With PBEsol, we obtain for intermetallic Fe14AlSn (No. 65) a mean density of states in a window of roughly ±0.4 eV centred on EF of 0.948 states/eV per atom, a spin polarisation in the vicinity of the Fermi level of -1.84 % and a maximum local spin moment of 2.378 μB.
With PBEsol, we obtain for Al2SiO5 (No. 58) (at 16 GPa) an electron effective mass of 0.47 m₀.
With LAK, we obtain for Y4CPb2 (No. 139) (remark: doubtful: it includes the strain energy of another functional's geometry) a formation energy per atom of -0.67 eV atom⁻¹.
Calculations on the zirconium aluminum telluride Zr3AlTe (No. 63) with PBEsol (remark: without LO-TO splitting) yield a highest-frequency Γ mode without LO–TO splitting of 342 cm^-1.
With rVV10, we obtain for C10H10Br6IN2P (C2/m) a formation energy per atom of -0.20 eV atom⁻¹.
Calculations on the rubidium manganese oxide Rb3MnO4 (No. 121) with PBEsol+SOC yield a maximum local spin moment of 1.578 μB and a max. abs. orbital moment on a single atom of 0.034 μB.
With LDA, we obtain for α-tantalum hemicarbide a cell volume per atom of 13.3 Å3/atom. When it is measured, the volume is 13.77 Å³/atom (293 K, diffraction).
With r2SCAN, we obtain for the rubidium lithium sulfide RbLi3S2 (No. 12) a computed smallest direct gap of 3.819 eV.
With TPSS, we obtain for Pb3HgTe4 (R-3m) (remark: doubtful: the gap is so narrow that the bands may be crossed or inverted) a computed smallest direct gap of 0.782 eV.
With r2SCAN, we obtain for Ba2BO3Br (No. 150) a formation energy per atom of -2.90 eV atom⁻¹.
Calculations on UPdSb (P63/mmc) with PBEsol (remark: doubtful: this method may have relaxed the cell to another structure than the given one; without LO-TO splitting) yield a highest-frequency Γ mode without LO–TO splitting of 157 cm^-1.
Calculations on CrRu2MgZn (Pmmn) with PET-OMat-S (machine-learned potential) (remark: without LO-TO splitting) yield a highest-frequency Γ mode without LO–TO splitting of 332 cm^-1.
Calculations on intermetallic Mn3Cu (No. 59) (-2.25% uniaxial strain along [001]) with PBEsol+DMFT yield a largest lasting magnetic moment of any d shell in the paramagnetic regime of 0.947 μB, a max. d-shell μ_inst of 2.278 μB and a QP mass enhancement of 2.011.
With LDA, we obtain for AlB3N3P (P-6m2) a formation energy per atom of 1.39 eV atom⁻¹.
With r2SCAN+SOC, we obtain for intermetallic Zr2WAl2 (No. 127) a cell volume per atom of 18.5 Å3/atom.
Calculations on TiTe (P-6m2) with LDA yield a cell volume per atom of 19.8 Å3/atom. Measurements on TiTe (P63/mmc) find a volume of 20.34 Å³/atom (diffraction).